{"formula": "Ga2SeS", "sg": "No. 186", "case": "+0.75% biaxial strain in the (0001) plane", "xc": "PBE+D3(BJ)", "min. optical phonon freq. at Γ (imag. as negative) [1/cm]": 24.54}
{"formula": "Ba2Sb2O5", "sg": "No. 14", "case": "-1% biaxial strain in the (001) plane", "xc": "CHGNet 0.3.0 (machine-learned potential)", "energy relative to the unstrained structure [meV per atom]": 0.951, "average in-plane stress (tensile positive) [GPa]": -0.790}
{"formula": "Sr2SnGeF8", "sg": "No. 99", "xc": "r2SCAN+SOC", "calculated lowest direct bandgap [eV]": 4.083}
{"formula": "NbCoB", "sg": "No. 189", "xc": "GGA-PBEsol", "atomic volume [Å3/atom]": 10.7}
{"formula": "Co2Ag3Cu", "sg": "No. 10", "xc": "EAM (force field)", "min. optical phonon freq. at Γ (imag. as negative) [1/cm]": 59.01}
{"formula": "AlGeSiO6", "sg": "No. 3", "case": "+0.8% biaxial strain in the (001) plane", "xc": "DFT-LDA", "maximum distance from Ge to its first-shell neighbors [Å]": 1.749, "relative change in the (001) interplanar spacing [%]": -1.150}
{"formula": "SnSi7C8", "sg": "Pm", "case": "+1.5% shear strain between [010] and [100]", "xc": "GGA-PBEsol", "orientationally averaged effective hole mass (harmonic average) [m₀]": 0.661, "energy relative to the unstrained structure [meV per atom]": 1.280, "τ_shear [GPa]": 2.495}
{"formula": "RuCo", "sg": "No. 12", "xc": "GGA-PBE", "atomic volume [Å3/atom]": 12.2}
{"formula": "La2Sc2SnSi", "sg": "I4mm", "case": "+0.5% biaxial strain in the (001) plane", "xc": "GGA-PBE", "N(E) within ~0.2 eV of E_F [states/eV per atom]": 1.407, "energy relative to the unstrained structure [meV per atom]": 0.499, "average in-plane stress (tensile positive) [GPa]": 0.548}
{"formula": "NaLaZr2O6", "sg": "No. 44", "case": "+3.6% biaxial strain in the (001) plane", "xc": "GGA-PBEsol", "lattice parameter a [Å]": 5.990, "cell length b [Å]": 8.346, "c lattice constant [Å]": 5.571, "ρ [g cm⁻³]": 5.251, "mean nearest-neighbour (NN) spacing [Å]": 2.154, "d_min(La–first shell) [Å]": 2.346}
{"formula": "KMgP", "sg": "P4/nmm", "case": "-1.5% biaxial strain in the (110) plane", "xc": "GGA-PBEsol", "relative change in the (110) interplanar spacing [%]": 0.652}
{"formula": "cubic cesium calcium bromide", "xc": "PET-OMat-S+D3(BJ) (machine-learned potential)", "atomic volume [Å3/atom]": 36.8}
{"formula": "T′-La2CuO4", "sg": "I4/mmm", "xc": "PET-OMat-S (machine-learned potential)", "atomic volume [Å3/atom]": 14.6, "experiment": "La2CuO4 (Cmce): volume 13.63 Å³/atom (diffraction)"}
{"formula": "TiGeSiO6", "sg": "P2", "case": "-2% biaxial strain in the (001) plane", "xc": "r²SCAN", "remark": "doubtful", "orientationally averaged effective hole mass (harmonic average) [m₀]": 2.794}
{"formula": "HfSnTe4", "sg": "P-3m1", "xc": "PBE+D3(BJ)", "N(E) within ~0.2 eV of E_F [states/eV per atom]": 0.342}
{"formula": "Al2PAs", "sg": "No. 160", "case": "-3% biaxial strain in the (0001) plane, other dimensions held", "xc": "SevenNet-l3i5 (machine-learned potential)", "energy relative to the unstrained structure [meV per atom]": 25.44, "average in-plane stress (tensile positive) [GPa]": -6.633}